Calculated properties

[HSE06] MgH4O2I2 (space group C2/m, monoclinic): theoretical band gap = 5.0 eV
[B3LYP] Mg2ZnS3 (space group P-3m1, trigonal): theoretical band gap = 3.0 eV
[LAK] BaCd2O3 (space group P-3m1, trigonal): theoretical band gap = 1.4 eV
[HISS] GePb3C3Sn (space group Amm2): theoretical band gap = 0.0 eV
[MN12-SX] wurtzite beryllium monoxide: theoretical band gap = 9.6 eV [experiment: band gap = 10.6 eV (wurtzite)]
[HSE06] Cu2ZnSiS2Se2 (space group Fmm2, orthorhombic), (001) plane strained biaxially by -1%: theoretical band gap = 2.0 eV
[HSE06] InGaPAs (space group P3m1): theoretical band gap = 0.8 eV
[HSE12] Pb2Ge3 (space group R3m, rhombohedral): theoretical band gap = 0.0 eV
[HSE06] Si5GeS12 (space group C2, monoclinic): theoretical band gap = 3.9 eV
[PBEsol0] Pb6S5Se (space group C2/m, monoclinic): theoretical band gap = 1.2 eV
[HSE06] CsCl-type RhIn (space group Pm-3m), -1% biaxial strain in the (001) plane: theoretical band gap = 0.0 eV
[HISS] AlB4As5 (space group R3m, rhombohedral): theoretical band gap = 0.8 eV
[PBEsol+D3] ordered Cd0.75Zn0.25Te0.75S0.25 (space group Pmm2, orthorhombic): theoretical band gap = 0.5 eV
[HSE06] lanthanum oxyselenide (space group P-3m1, trigonal): theoretical band gap = 3.4 eV
[HSEsol] Ti2PdAg (space group Fm-3m, cubic), fixed Sc2PdAg cell: theoretical band gap = 0.0 eV
[WC] Ti2GaN (space group R3m, rhombohedral): theoretical band gap = 0.0 eV